How well do first-principles methods describe zircon-type ThSiO4?

Volume: calculated: PBE0 13.4 Å³/atom; GGA-PBEsol 13.35 Å³/atom; LAK 13.69 Å³/atom; PET-OMat-S (machine-learned potential) 13.73 Å³/atom; r²SCAN+D4 13.4 Å³/atom; r²SCAN0 13.3 Å³/atom; r²SCAN 13.48 Å³/atom; AFQMC on the volume (with the RPA's size correction) 13.52 Å³/atom; r²SCAN+U+rVV10 13.39 Å³/atom; DFT-LDA 13.06 Å³/atom; r²SCAN+rVV10 13.39 Å³/atom; GGA-PBE 13.71 Å³/atom; MACE-MPA-0 (machine-learned potential) 13.78 Å³/atom; HSE 13.41 Å³/atom | measured: 13.43 Å³/atom (diffraction); 13.39 Å³/atom (diffraction)
Lattice constant a: calculated: r²SCAN 7.151 Å | measured: 7.133 Å (thorite, X-ray diffraction); 7.143 Å (thorite (zircon type), 298 K, X-ray diffraction)
Thermal expansion at 300 K: calculated: GGA-PBEsol 2.415 10⁻⁶/K; PET-MAD, quasi-harmonic to first order (on a structure that the potential relaxed and DFT didn't), by a learned potential 2.2 10⁻⁶/K; r²SCAN 2.544 10⁻⁶/K | measured: 2.5 10⁻⁶/K (zircon structure, 298 to 773 K)